Q: What does SevenNet-l3i5 (machine-learned potential) give for Hg2BeSeTe2 (I-4m2)?
A: The lowest optical phonon at the zone centre (negative if imaginary) is 23.51 cm⁻¹.

Q: What does WC give for ordered Si₀.₅Ge₀.₂₅Sn₀.₂₅ (#156)?
A: The volume is 24.4 Å³ per atom.

Task: estimate the DFT-PBE result for NiSi₂ (#225) (under uniaxial strain of -2.25% in the [110] direction, other dimensions fixed).
Answer: lowest optical phonon at the zone centre (negative if imaginary) 301.6 cm⁻¹

Q: What does DFT-HSE06 give for ordered WS₁.₅Se₀.₅ (#8)?
A: The calculated band gap is 1.37 eV.

Task: estimate the HSE06@PBE result for CPbSeSi (#160) (external pressure of 2 GPa).
Answer: calculated band gap 1.35 eV

Q: What does rigid-ion Morse (force field) give for O₆TiZn₂Zr (#148) (ordered R3̄ structure with 100% unlike-atom pairs)?
A: The highest zone-centre vibration of the computed cell is 819.9 cm⁻¹ and the energy relative to the R3 order is 7.115 meV/atom.

Task: estimate the DFT-PBEsol result for Cu2SeTe (P-6m2) (-1.6% uniaxial strain along [0001]).
Answer: volume 18.0 Å³ per atom

Q: What does DFT-PBE give for AgCo₉ (#38)?
A: The magnetic moment is 1.48 μB per atom.

Task: estimate the DFT-PBEsol result for CuAu-I Al₀.₅In₀.₅As (ε_biax = +1.2% in the (001) plane).
Answer: hole mass (harmonic mean over directions) 0.104 m_e, energy relative to the unstrained cell 1.970 meV/atom and mean in-plane stress, positive in tension 1.033 GPa

Task: estimate the DFT-PBE result for Cd4Ca4As3PCl4 (P-6m2) (+0.5% biaxial strain in the (0001) plane).
Answer: energy relative to the unstrained cell 0.337 meV/atom and mean in-plane stress, positive in tension 0.515 GPa

Task: estimate the DFT (LDA) result for ordered In₀.₆Al₀.₄As (#44) (remark: doubtful: it includes the strain energy of another functional's geometry).
Answer: formation energy -0.30 eV per atom

Q: What does PBE+SOC give for rocksalt BaO (external pressure of 2 GPa)?
A: The electron effective mass is 0.51 electron masses.
Measurements on BaO (phase not stated) at ambient pressure find an electron mass of 0.59 m_e (600 K, Hall mobility).

Q: What does MACE-MPA-0 (machine-learned potential) give for SnPbZr2O6 (Pmm2)?
A: The volume is 15.2 Å³ per atom.

Task: estimate the PET-MAD-S 1.6 (machine-learned potential) result for α-H₂Mg.
Answer: shear modulus (Hill average) 35.29 GPa, Young's modulus (Hill average) 86.17 GPa, elastic constant C11 70.81 GPa, elastic constant C12 39.06 GPa, elastic constant C13 31.17 GPa and elastic constant C33 129.2 GPa

Q: What does PBE+D3 give for LaZn₂ (#191)?
A: The density of states within about 0.2 eV of the Fermi level is 0.844 states/eV per atom and the mean Fermi velocity is 3.983 10⁵ m/s.

Q: What does DFT-PBE give for BKSe₂ (#8) (external pressure of 5 GPa)?
A: The volume is 22.2 Å³ per atom.

Q: What does r2SCANh give for HfO₂ (#137)?
A: The calculated smallest direct gap is 6.211 eV.
Measurements on HfO2 (monoclinic, P21/c) find a smallest direct gap of 5.61 eV (powder, 300 K, diffuse reflectance).

Q: What does r2SCAN+D3(BJ) give for O₃Sn₂Zn (#129) (external pressure of 0.5 GPa)?
A: The calculated band gap is 0.00 eV.

Q: What does GLLB-SC give for S₂SeZn₃ (#156) (ε_biax = +4.5% in the (0001) plane)?
A: The electron effective mass is 0.16 electron masses.

Task: estimate the MACE-MPA-0 (machine-learned potential) result for beta-AlLi (ε_biax = +2% in the (111) plane).
Answer: energy relative to the unstrained cell 5.028 meV/atom and mean in-plane stress, positive in tension 2.432 GPa

Q: What does DFT-PBEsol give for LaFeSi (P4/nmm) (-1.5% uniaxial strain along [001])?
A: The volume is 19.0 Å³ per atom.

Q: What does DFT-PBE give for Mg₅MnSe₂Te₄ (#8)?
A: The volume is 31.3 Å³ per atom.

Q: What does PBE+U give for AgMn₆O₁₃Ti₂ (#148)?
A: The lattice constant a is 7.867 Å and the lattice constant c is 14.41 Å.

Q: What does rev-vdW-DF2 give for S₂W (#186)?
A: The density is 7.759 g/cm³, the mean distance to the nearest neighbour is 2.430 Å, the lattice constant a is 3.187 Å, the lattice constant c is 12.07 Å and the mean distance from the W site to its 6 nearest neighbours is 2.430 Å.
When S2W (C7, P63/mmc) is measured, the density is 7.5 g/cm³.